Calculated properties

[r2SCAN+rVV10] double perovskite Sr2NiMoO6 (I4/m, no. 87), +2% [100] uniaxial strain: largest local spin magnetic moment μ_spin = 1.674 μ_B [observed: Sr2NiMoO6 (I4/m): ordered moment = 1.88 μB (for Ni, at 20 K, by neutron diffraction, on a powder)]
[PBE+U] K2CoFeF7 (Imma): largest local spin magnetic moment μ_spin = 4.420 μ_B
[GGA-PBEsol] MnGeO3 ilmenite, +2.4% equibiaxial strain in (0001), other strain components zero: largest local spin magnetic moment μ_spin = 4.408 μ_B, average in-plane normal stress (+ tensile, − compressive) = 10.10 GPa [observed: unstrained MnGeO3 (R-3): ordered moment = 4.6 μB (for Mn, 4.2 K, time-of-flight neutron powder diffraction)]
[LDA (VWN)] EuCd2Ag3 (Cmmm), on the lattice of EuAg3Au2: largest local spin magnetic moment μ_spin = 6.737 μ_B
[r²SCAN] Fe4 Lu1 Mn3 O12 (Immm, no. 71): largest local spin magnetic moment μ_spin = 4.060 μ_B
[r2SCAN+rVV10] Br4 Cs1 Fe1 (P4/mmm, no. 123): largest local spin magnetic moment μ_spin = 3.790 μ_B
[HSEsol] ZrV2SSe5 (P3m1): largest local spin magnetic moment μ_spin = 1.394 μ_B
[r²SCAN] Li4 Mn1 O6 V1 (C2/c, no. 15): largest local spin magnetic moment μ_spin = 2.920 μ_B
[LDA] As2 Ba1 Co1 Ni1 (I-4m2, no. 119) (remark: doubtful): largest local spin magnetic moment μ_spin = 0.303 μ_B
[PBEsol+U] Ba2TiMnO6 (Fm-3m) (remark: not the ground state): largest local spin magnetic moment μ_spin = 2.986 μ_B
[PBE+U] Gd2Ti2O7 pyrochlore: largest local spin magnetic moment μ_spin = 6.840 μ_B [observed: ordered moment = 1.9 μB (pyrochlore, for Gd, 0.25 K, less ordered Gd sublattice (1/4 of sites), 4-k model, neutron diffraction)]
[LDA] tetragonal EuTiO3, (001) in-plane biaxial strain of +1.2%: largest local spin magnetic moment μ_spin = 6.467 μ_B, strain-induced change in total energy = 3.495 meV per atom, average in-plane normal stress (+ tensile, − compressive) = 4.051 GPa